Calculated properties

When rhombohedral NiZrF6 (R-3) is calculated with r²SCAN+U, the D_calc is 3.81 g/cc and the energy above the convex hull of competing phases is 19 meV atom⁻¹.
We ran DFT-r2SCAN on Ba2Ag4HgAl5 (Amm2) and found that its ΔEf is -0.3 eV/atom.
We ran DFT-r2SCAN on cubic RbPdBr3 (Pm-3m) and found that its ΔEf is -1.1 eV/atom.
When MnP-type iron monosulfide (Pnma) is calculated with DFT-HSE06, the Heyd–Scuseria–Ernzerhof (HSE06) energy gap Eg is 0.99 eV. When FeS (hexagonal troilite, P-62c) is measured, the band gap is 0.04 eV.